HSE06+D3(BJ) run on triclinic Sb2S7 [P-1], (001) plane strained biaxially by -2% finished: calculated band gap = 1.89 eV
LDA run on hexagonal FeSe [P6_3/mmc] finished: calculated band gap = 0.00 eV
HSE run on rhombohedral AuAgF6 [R-3] finished: calculated band gap = 1.26 eV
HSE run on tetragonal ZrS [P4/nmm], ε_[100] = -2%, uniaxial finished: calculated band gap = 0.00 eV [expt.: unstrained ZrS (NaCl type, Fm-3m): band gap = 0 eV (a metal, no gap)]
HSE run on tetragonal Cd5OTe4 [I-4m2], external pressure of 2 GPa finished: calculated band gap = 1.34 eV
r2SCAN+SOC run on trigonal ordered Zr1.5Ti0.5CSn [P3m1], ε_[11-20] = +2.4%, uniaxial finished: calculated band gap = 0.00 eV
TASK run on SbAs7O12 [P1] finished: calculated band gap = 3.75 eV
LC-ωPBE run on Ca3WO6 [P21/c], +2.4% uniaxial strain along [100] finished: calculated band gap = 10.21 eV [expt.: unstrained Ca3WO6 (P21/c): band gap = 3.6 eV (powder, diffuse reflectance)]